KI<sub>3</sub> (potassium triiodide) [No. 12] | PBE | average volume per atom 68.1 A^3/atom
O<sub>3</sub>ScU [No. 74] | r2SCAN | average volume per atom 13.2 A^3/atom
Cd<sub>2</sub>Hg<sub>3</sub>O<sub>4</sub> [No. 12] | r2SCAN | average volume per atom 16.7 A^3/atom
F<sub>12</sub>Fe<sub>3</sub>Li<sub>5</sub> [No. 1] | r2SCAN+U | average volume per atom 10.3 A^3/atom
Cs<sub>2</sub>(OH)<sub>2</sub>·H<sub>2</sub>O [No. 25] | r2SCAN+rVV10 | average volume per atom 14.9 A^3/atom
Cl<sub>6</sub>TiV [No. 146] | r2SCAN+U | average volume per atom 23.3 A^3/atom
ilmenite-type MgSnO3 [R-3] | PBE0 | average volume per atom 11.2 A^3/atom
AuF<sub>3</sub>Fe<sub>2</sub> [No. 42] | r2SCAN+U | average volume per atom 16.9 A^3/atom
Bi<sub>4</sub>CoCuO<sub>8</sub> [No. 2] | r2SCAN+U | average volume per atom 14.5 A^3/atom
Ag<sub>2</sub>CeK<sub>2</sub>S<sub>4</sub> [No. 12] | r2SCAN+rVV10 | average volume per atom 24.0 A^3/atom
F<sub>2</sub>O<sub>2</sub>PdSi [No. 63] | r2SCAN+rVV10 | average volume per atom 13.7 A^3/atom
C<sub>2</sub>LaNaO<sub>6</sub> [No. 26] | HSE06 | average volume per atom 12.1 A^3/atom
Br<sub>4</sub>Cl<sub>3</sub>Mo<sub>2</sub>Rb [No. 5] | r2SCAN+rVV10 | average volume per atom 28.4 A^3/atom
V2C [Pbcn] | r2SCAN | average volume per atom 10.8 A^3/atom [lab value: volume 10.99 Å³/atom (diffraction)]
CsSbF<sub>6</sub> (caesium hexafluoroantimonate) [No. 63] | PBE | average volume per atom 34.8 A^3/atom [lab value: CsSbF6 (R-3): volume 18.62 Å³/atom (diffraction)]
Mo<sub>2</sub>Rb<sub>5</sub>S<sub>10</sub>Sc<sub>3</sub> [No. 12] | r2SCAN+rVV10 | average volume per atom 23.3 A^3/atom
Rh2Sb [Pnma] | PBE | average volume per atom 16.4 A^3/atom [lab value: volume 15.89 Å³/atom (diffraction)]
BiPO<sub>4</sub> (bismuth(III) phosphate) [No. 121] | r2SCAN | average volume per atom 12.8 A^3/atom [lab value: BiPO4 (P21/m): volume 13.44 Å³/atom (diffraction)]
C<sub>2</sub>O<sub>6</sub>RbTi [No. 166] | r2SCAN+rVV10 | average volume per atom 12.5 A^3/atom
scheelite-type strontium chromate(VI) | r2SCAN | average volume per atom 13.8 A^3/atom [lab value: SrCrO4 (P21/c): volume 14.26 Å³/atom (diffraction)]
Be<sub>2</sub>Pt<sub>3</sub>Sr [No. 191] | r2SCAN | average volume per atom 15.6 A^3/atom
CGe<sub>3</sub>Ti<sub>2</sub>Zr<sub>3</sub> [No. 193] | r2SCAN | average volume per atom 16.3 A^3/atom
KO<sub>6</sub>SbW [No. 36] | r2SCAN | average volume per atom 14.0 A^3/atom
Ca<sub>3</sub>NP [No. 62] | PBE | average volume per atom 21.1 A^3/atom [lab value: Ca3NP (Pm-3m): volume 21.16 Å³/atom (diffraction)]